{"compound": "BiVO4", "space_group": "R3m", "method": "r²SCAN", "V/N [Å3/atom]": 15, "expt.": "BiVO4 (Pbcn): volume = 13.46 Å³/atom (diffraction)"}
{"compound": "monoclinic Fe3RuS8", "space_group": "P2/m", "method": "r2SCAN+rVV10, Reuss's bound at 300 K", "r2SCAN Reuss-averaged bulk modulus at 300 K [GPa]": 156.8}